Simulation summary

Compound & Space group & Theory & Remark & Average volume per atom [A^3/atom] & lab value \\
\hline
AuTl2 & I4/mcm, tetragonal & DFT (PBE) & - & 26.5 & volume = 24.60 Å³/atom (diffraction) \\
Mg2SnSiN4 & Pm, monoclinic & DFT (r2SCAN) & - & 12.3 & - \\
KCaCO3F & P-6m2, hexagonal & MACE-MPA-0 (machine-learned potential) & - & 14.9 & volume = 14.32 Å³/atom (293 K, diffraction) \\
Hg4Se3S & P-43m & PET-OMAD-S (machine-learned potential) & - & 27.9 & - \\
Pt2GeSi & P21/m, monoclinic & PET-OMAD-S (machine-learned potential) & - & 15.5 & - \\
Tl3AsSeS2 & Cm & PET-MAD-S 1.6 (machine-learned potential) & - & 28.6 & - \\
K2MgNiF6 & P4/mmm, tetragonal & PET-OMat-S+D3(BJ) (machine-learned potential) & - & 13.1 & - \\
LiAgH2F4 & P2/m, monoclinic & SevenNet-l3i5 (machine-learned potential) & - & 11.5 & - \\
CsO3Cl & Pmn21 & DFT (PBE) & - & 21.3 & CsO3Cl (R3m): volume = 19.67 Å³/atom (298 K, diffraction) \\
Al2GaB3N3As3 & P-62m, hexagonal & MACE-MPA-0+D3(BJ) (machine-learned potential) & doubtful: it relaxed to a cell whose proportions differ from the given one's by over 8% & 14.2 & - \\
MgZn3O4 & Pm-3m, cubic & rigid-ion Morse (force field) & - & 9.2 & - \\
InGaSc2Al4O12 & P-1, triclinic & MACE-MPA-0 (machine-learned potential) & - & 10.7 & - \\
SnSiGeO6 & P1, triclinic & DFT (PBE) & - & 15.2 & - \\
La2RuFeSi2 & P-4m2 & DFT (PBE) & - & 20.9 & - \\
HfPtSe4 & P2/m, monoclinic & PET-MAD-S 1.6+D3(BJ) (machine-learned potential) & - & 23.1 & - \\
Sn3SiGe2O12 & P2, monoclinic & rigid-ion Morse (force field) & - & 18.5 & - \\
Sn3Si & Cm, monoclinic & DFT (PBE) & - & 32.2 & - \\
RbCdCl3 & Pm-3m, cubic & SevenNet-l3i5+D3(BJ) (machine-learned potential) & - & 28.5 & RbCdCl3 (Pnma): volume = 26.90 Å³/atom (diffraction) \\
TaCo2Al & P4/mmm, tetragonal & DFT (PBE) & - & 13.3 & - \\
Cs2PdI2Br4 & I4/mmm & DFT-LDA & - & 32.0 & volume = 36.38 Å³/atom (diffraction) \\
FeCoPd & P3m1 & DFT (PBEsol) & - & 12.4 & - \\
Sn4GeC3 & P-43m & PET-OMAD-S (machine-learned potential) & - & 18.7 & - \\
ScZr2C3 & I4/mmm, tetragonal & DFT (PBE) & - & 12.9 & - \\
rhombohedral GeSe & - & rev-vdW-DF2 & - & 23.0 & GeSe (Pnma): volume = 22.91 Å³/atom (diffraction) \\
Al4GaAsSb4 & Cm, monoclinic & DFT (PBEsol) & - & 27.9 & - \\
Cd5S2Se2Te & I-4m2 & MACE-MPA-0 (machine-learned potential) & - & 29.7 & - \\
hafnon (HfSiO4) & - & SevenNet-0 (machine-learned potential) & - & 11.0 & volume = 10.73 Å³/atom (diffraction) \\
BeCo2Si & Fm-3m & MACE-MPA-0 (machine-learned potential) & - & 9.6 & - \\
Ni3Ge2 & P-6m2, hexagonal & DFT (PBEsol) & - & 12.6 & - \\
NaCl-type SrTe & - & DFT (PBE) & - & 37.9 & - \\
Ta2TiC3 & I4/mmm, tetragonal & DFT (PBEsol) & - & 10.7 & - \\
Ru2Co3Si5 & P4/mmm & SevenNet-0 (machine-learned potential) & - & 11.7 & - \\